Calculated properties

| Crystal | Symmetry | Case | Theory | Result | expt. |
|---|---|---|---|---|---|
| V4TeS8Br4 | Pmmn | - | r²SCAN+rVV10 | ΔE$_f$ -0.82 eV atom⁻¹ | - |
| HgAl$_2$PoTe$_3$ | Cm, No. 8 | - | r²SCAN+rVV10 | net magnetization 0.00 μ_B/atom | - |
| Ba$_2$NiPoO$_6$ | Fm$\bar{3}$m, No. 225 | transition: Néel | r²SCAN+U fit to orders, Monte Carlo | T_N (fit to magnetic configurations) 94 K | - |
| Cu$_3$BS$_3$ | P6$_3$, No. 173 | - | hybrid DFT (HSE06) | net magnetization 0.00 μ_B/atom | - |
| perovskite strontium hafnium sulfide | - | - | DFT (r2SCAN) | bulk modulus 79 GPa | - |
| CrVO4-type aluminum phosphate | - | - | GW (G0W0 from r²SCAN) | calculated band gap 9.03 eV | AlPO4 (phase not stated): optical gap 8.1 eV |
| Sr$_2$Ac$_6$O$_{11}$ | R$\bar{3}$m, No. 166 | - | PET-MAD, harmonic (on a structure that the potential relaxed and DFT didn't) | lowest Γ-point optical phonon frequency from a machine-learned potential (negative if imaginary) 28 cm⁻¹; highest Γ-point phonon frequency without LO-TO splitting (machine-learning potential) 425 cm⁻¹; lowest phonon frequency at cell-doubling wavevectors from a machine-learning potential (negative if imaginary) 14 cm⁻¹; most negative phonon frequency (MLIP, 0 if no imaginary modes) 0 cm⁻¹; highest phonon frequency from a machine-learned interatomic potential 509 cm⁻¹; mean phonon frequency ⟨ω⟩ (MLIP) 228 cm⁻¹ | - |
| LiBa$_2$Mg$_3$ | R$\bar{3}$m, No. 166 | - | DFT (r2SCAN) | mass per unit volume 2.84 g/cm^3; energy above the lowest-energy combination of other phases 18 meV atom⁻¹; cohesive energy per atom 1.85 eV atom⁻¹; D(E$_F$) 1.00 per eV per atom | - |
| KIOF$_4$ | P4/n, No. 85 | - | DFT (r2SCAN) | calculated band gap 5.78 eV | - |
| CaLaV2O6 | Imm2 | - | DFT (r2SCAN) | net magnetization 0.00 μ_B/atom | - |
| GeVO$_4$ | I4$_1$md, No. 109 | - | r²SCAN+rVV10 | ΔE$_f$ -2.29 eV atom⁻¹ | - |
| Cs$_2$AgFeF$_6$ | Fm$\bar{3}$m, No. 225 | - | hybrid DFT (HSE06) | cell volume per atom 17.9 Å³ per atom | - |
| KNiSbO$_4$ | Cm, No. 8 | - | DFT (r2SCAN) | site magnetic moment (max.) 1.63 μB; magnetization 0.00 T; energy by which FM order is favored over the best competing order -8 meV per magnetic atom | - |
| sodium scandium tetrafluoride | C2/c, No. 15 | - | DFT (r2SCAN) | cell volume per atom 12.9 Å³ per atom | NaScF4 (P31): volume 12.50 Å³/atom (293 K, diffraction) |
| Fe$_3$V$_3$O$_{10}$ | P$\bar{1}$, No. 2 | - | r²SCAN+U | site magnetic moment (max.) 3.95 μB; magnetization 0.79 T | - |
| Cs$_2$VAl$_2$As$_4$ | P4$_2$/mcm, No. 132 | - | r²SCAN+rVV10 | elastic shear modulus 22.7 GPa; modulus of elasticity 55.5 GPa | - |
| AuInTe2 | I-42d | - | HSE06 with spin-orbit coupling | calculated band gap 0.00 eV | - |
| (AsClF2)(AsCl2F) | P1 | - | r²SCAN+rVV10 | cell volume per atom 23.3 Å³ per atom | - |
| CeB$_2$ | P6/mmm, No. 191 | - | DFT (PBE) | mass per unit volume 7.26 g/cm^3; energy above the lowest-energy combination of other phases 31 meV atom⁻¹; cohesive energy per atom 6.12 eV atom⁻¹; D(E$_F$) 0.72 per eV per atom | - |
| MnNi$_9$Ga$_2$ | P4/mmm, No. 123 | - | DFT (r2SCAN) | calculated band gap 0.00 eV | - |
| NiAs-type manganese selenide | - | - | DFT (r2SCAN) | net magnetization 0.00 μ_B/atom | - |
| Eu2BeZnSi2 | P-6m2 | - | DFT (r2SCAN) | bulk modulus 63 GPa | - |
| NaNO3 | P-1 | - | DFT (r2SCAN) | calculated smallest valence-to-conduction band separation at the same k-point 3.98 eV | - |
| TiV2O4 | Fd-3m | - | r²SCAN+U | mass per unit volume 4.59 g/cm^3; energy above the lowest-energy combination of other phases -3 meV atom⁻¹ | - |
| TiTcO$_4$ | P$\bar{4}$2$_1$m, No. 113 | - | DFT (r2SCAN) | cell volume per atom 10.8 Å³ per atom | - |
| CdMn$_4$O$_5$ | R$\bar{3}$m, No. 166 | - | r²SCAN+U | ΔE$_f$ -1.83 eV atom⁻¹ | - |
| Be$_2$MnO$_3$ | Cmc2$_1$, No. 36 | - | DFT (r2SCAN) | calculated band gap 3.02 eV | - |
| RbGaSb2 | Cc | - | G0W0 with spin-orbit coupling | calculated band gap 1.76 eV | - |
| Fe$_3$CrO$_6$ | R$\bar{3}$, No. 148 | element: Fe | PBEsol+U+V (U and V by linear response) | maximum local magnetic moment (PBEsol+U+V) 3.87 μB | - |
| ThAsSe | P21/c | - | DFT (r2SCAN) | ΔE$_f$ -1.64 eV atom⁻¹ | - |
| RbNaTe$_3$ | Cmc2$_1$, No. 36 | - | hybrid DFT (HSE06) | calculated smallest valence-to-conduction band separation at the same k-point 1.45 eV | - |
| germanium dioxide | Pnnm, No. 58 | - | hybrid DFT (HSE06) | calculated band gap 4.61 eV | GeO2 (rutile, P42/mnm): band gap 4.68 eV (10 K, optical absorption) |